DFT (LDA) run on Li3BrI2 in Imm2, no. 44 finished: calculated min. direct gap = 4.041 eV
DFT-HSE06 run on SnCdMg4S6 in P2/m, no. 10 finished: calculated min. direct gap = 2.770 eV, mh* (harmonic average over directions) = 0.562 m_e
TPSSh run on La2S2Te in Immm, no. 71 finished: calculated min. direct gap = 2.959 eV
evGW0@r²SCAN run on HgCr2O4 (mercury chromite) in I41/amd, no. 141, (100) biaxial strain, ε = -1% finished: calculated min. direct gap = 2.308 eV
LAK run on Hf2Sr3S7 in I4/mmm, no. 139, at the lattice parameters of Ba3Hf2S7 finished: calculated min. direct gap = 1.747 eV
HSEsol run on C14H12N2S4 in P-1, no. 2 finished: calculated min. direct gap = 1.596 eV, mh* (harmonic average over directions) = 3.889 m_e
EV93 run on Zn4Cd2S3Se3 in P3m1, no. 156 finished: calculated min. direct gap = 1.401 eV
TASK run on Sb7AlN4P4 in P3m1, no. 156 (remark: doubtful: the gap is so narrow that the bands may be crossed or inverted) finished: calculated min. direct gap = 0.318 eV
DFT (LDA) run on CSe in Pnma finished: calculated min. direct gap = 2.796 eV
SG4 run on HgRbNO3Cl2 in P63/mmc, no. 194, at the lattice parameters of CsHgNO3Cl2 (remark: doubtful: it relaxed to a cell whose proportions differ from the given one's by over 8%) finished: calculated min. direct gap = 2.736 eV
DFT-HSE06 run on CdCaBaSb2 in Cmc21, no. 36, +3% strain along [100], no Poisson relaxation finished: calculated min. direct gap = 0.875 eV, energy difference ΔE with respect to the unstrained lattice = 7.236 meV per atom, longitudinal stress in uniaxial tension (+) or compression (−) = 2.322 GPa
GLLB-SC run on C6H16Ga2Cl4N2 in P-1, no. 2, at the lattice parameters of C6H16Al2Cl4N2 finished: calculated min. direct gap = 7.325 eV
r²SCAN-L run on Mg2STe in Pmc21, no. 26 finished: calculated min. direct gap = 2.684 eV
DFT (LDA) run on ZrAgCu2LiSe4 in P-42m, no. 111, [001], [100] shear strain component = +4.5% finished: calculated min. direct gap = 1.271 eV
DFT-HSE06 run on tetragonal calcium titanium trioxide in I4/mcm, no. 140, +0.8% uniaxial strain parallel to [100] finished: calculated min. direct gap = 3.813 eV, energy difference ΔE with respect to the unstrained lattice = 0.478 meV per atom, longitudinal stress in uniaxial tension (+) or compression (−) = 2.066 GPa [measured: unstrained CaTiO3 (orthorhombic perovskite, Pnma): smallest direct gap = 3.5 eV (Gamma-Gamma, approximate)]
GW (G0W0@HSE06) run on AlGa3PAs3 in Pmm2, no. 25, at the lattice parameters of Ga3AlPSb3 finished: calculated min. direct gap = 0.696 eV
GW (G0W0@PBE) run on Cs3Cl2Br in P-6m2, +1.6% uniaxial strain along [0001] finished: calculated min. direct gap = 6.831 eV
rev-vdW-DF2 run on C2F4 (perfluoroethylene) in P21/c, no. 14, at 2 GPa finished: calculated min. direct gap = 5.020 eV
evGW@r²SCAN run on K2CaBr4 in I4/mmm, on the lattice of Rb2CaBr4 finished: calculated min. direct gap = 7.594 eV
HSEsol run on CdAs2 (cadmium diarsenide) in I4122, no. 98, (100) biaxial strain, ε = +1.6% finished: calculated min. direct gap = 1.350 eV
mBEEF run on C12H16CdN2O8 in C2/m finished: calculated min. direct gap = 3.818 eV
DFT (LDA) run on SnSe2 in R-3m, +1% uniaxial strain along [11-20] finished: calculated min. direct gap = 0.502 eV [measured: unstrained SnSe2 (CdI2 type, P-3m1): smallest direct gap = 1.97 eV (single crystal, 77 K, allowed direct transitions, optical absorption edge)]
DFT-HSE06 run on Al3GaP2Sb2 in Amm2, no. 38, -1% uniaxial strain parallel to [001] finished: calculated min. direct gap = 1.133 eV, mh* (harmonic average over directions) = 0.223 m_e, energy difference ΔE with respect to the unstrained lattice = 0.587 meV per atom, longitudinal stress in uniaxial tension (+) or compression (−) = -0.758 GPa
HSE06@PBE run on BiSbTe3, ultrathin sheet finished: calculated min. direct gap = 1.417 eV
DFT-HSE06 run on Cs2KAsF6 in Fm-3m finished: calculated min. direct gap = 6.007 eV
GW (G0W0@HSE06) run on Pb2ZrTiO6 in P4/mmm finished: calculated min. direct gap = 3.400 eV, 50th-percentile optical transition energy = 7.689 eV
WC run on GaIn2ScN4 in Cmmm, no. 65 finished: calculated min. direct gap = 0.822 eV
HSE06+D3 run on N (elemental nitrogen) in P63/mmc, no. 194, at 0.5 GPa finished: calculated min. direct gap = 9.131 eV, 50th-percentile optical transition energy = 13.92 eV [measured: N2 (Pa-3): optical gap = 8.5 eV (film, 6 K, VUV absorption)]
r²SCAN+D4 run on C10H10Br6IN2P in C2/m finished: calculated min. direct gap = 0.890 eV
HSE12 run on SbSe2 in C2/m finished: calculated min. direct gap = 1.511 eV
GW (G0W0@PBE) run on MoTa2O8 in Cmm2, no. 35 finished: calculated min. direct gap = 2.763 eV, 50th-percentile optical transition energy = 6.827 eV
HSE06+D3 run on CSe2 in P42/mnm, at 3 GPa finished: calculated min. direct gap = 2.413 eV